orthorhombic RuCo2Ni2RhAl6 [Pmm2, orthorhombic] by HSE06 → cell volume per atom 12.2 Å³ per atom
S [C2/c] by PBEsol+D3(BJ) → cell volume per atom 21.4 Å³ per atom; vs experimental value: volume = 25.31 Å³/atom (163 K, diffraction)
tetragonal Li2SnF6 (lithium hexafluorostannate) [P4_2/mnm, tetragonal] by HSE06 → cell volume per atom 11.4 Å³ per atom
orthorhombic NbPdSi [Pnma, orthorhombic] by PET-OMAD-S (machine-learned potential) → cell volume per atom 14.8 Å³ per atom
rhombohedral LiFeHfTiO6 [R3, rhombohedral] by PBEsol → cell volume per atom 10.6 Å³ per atom
Ca2Au3Zn6 [P-62m] by PET-OMat-S (machine-learned potential) → cell volume per atom 20.1 Å³ per atom
rhombohedral Ti2Mo5 [R-3m, rhombohedral] by r²SCAN → cell volume per atom 15.6 Å³ per atom
cubic SrYPb6 [Fm-3m, cubic] by SCAN → cell volume per atom 29.5 Å³ per atom
rhombohedral Cd4HgSTe4 [R3m, rhombohedral] by PBEsol → cell volume per atom 32.2 Å³ per atom
Sn6Ge2TeSe7 [I4/mmm] by PBEsol → cell volume per atom 25.5 Å³ per atom
orthorhombic TiNb2Si6 [C222, orthorhombic] by r²SCAN → cell volume per atom 14.4 Å³ per atom
orthorhombic CuAsTe3 [Cmc2_1, orthorhombic] by PBEsol → cell volume per atom 27.3 Å³ per atom
hexagonal PdNiSn [P-62m, hexagonal] by MACE-MPA-0 (machine-learned potential) → cell volume per atom 15.9 Å³ per atom
orthorhombic YSc2Cu [Cmcm, orthorhombic] by r2SCAN+rVV10 → cell volume per atom 22.9 Å³ per atom
orthorhombic CuHgSI [Pna2_1, orthorhombic] by PET-MAD-S 1.6 (machine-learned potential) → cell volume per atom 26.5 Å³ per atom; vs experimental value: volume = 26.18 Å³/atom (diffraction)
ScGeTe [P4/nmm] by PBEsol → cell volume per atom 21.3 Å³ per atom
rhombohedral Co3Pd2Ni3 [R3m, rhombohedral] by r²SCAN → cell volume per atom 11.9 Å³ per atom
rhombohedral V6Au [R-3, rhombohedral] by PET-OMAD-S (machine-learned potential) → cell volume per atom 13.5 Å³ per atom
orthorhombic Co3IrAl2Ga2 [Pmmm, orthorhombic] by HSE06 (remark: doubtful) → cell volume per atom 12.5 Å³ per atom
monoclinic CaMg2Hg3O6 [C2/m, monoclinic] by PBEsol → cell volume per atom 14.4 Å³ per atom
monoclinic Ta5Cr [C2/m, monoclinic] by MACE-MPA-0 (machine-learned potential) → cell volume per atom 17.1 Å³ per atom
trigonal La2Pd6Sn [P-3m1, trigonal] by r2SCAN+SOC → cell volume per atom 20.0 Å³ per atom
Sr3PbSb2O [I4mm] by SevenNet-0 (machine-learned potential) → cell volume per atom 30.5 Å³ per atom
orthorhombic HfNb5Pd4Al6 [Amm2, orthorhombic] by HSE12s → cell volume per atom 16.9 Å³ per atom
monoclinic Ba4Cu3 [C2/m, monoclinic] by PBEsol → cell volume per atom 35.4 Å³ per atom
InGa3AlP3As2 [C222] by PBEsol (remark: doubtful: it relaxed to a cell whose proportions differ from the given one's by over 8%) → cell volume per atom 22.2 Å³ per atom
monoclinic Bi3SbV4O16 [P2, monoclinic] by r²SCAN → cell volume per atom 13.3 Å³ per atom
Mn2CoAl [P4mm] by PBEsol (remark: doubtful) → cell volume per atom 11.3 Å³ per atom
Co5Ni4Ag3 [Cm] by MACE-MPA-0 (machine-learned potential) → cell volume per atom 12.8 Å³ per atom
Rh3Mg2In [P4/mmm] by PBEsol → cell volume per atom 15.2 Å³ per atom
trigonal CdCo2F6 [P-31m, trigonal] by HSE06 → cell volume per atom 13.0 Å³ per atom
rhombohedral SiGeSb2Se6 [R3, rhombohedral] by r2SCAN+D3(BJ) → cell volume per atom 26.5 Å³ per atom